Calculated properties

At the GFN1-xTB (tight binding) level, GeN8Si4Zr (Pm) (remark: doubtful) shows a CBM effective mass of 3.63 m_0.
At the PBE0@PBE level, rutile-type O2Zr (P4_2/mnm) shows a calculated lowest direct bandgap of 6.293 eV. Measurements on O2Zr (monoclinic, P21/c) find a smallest direct gap of 5.3 eV (electron energy loss spectroscopy).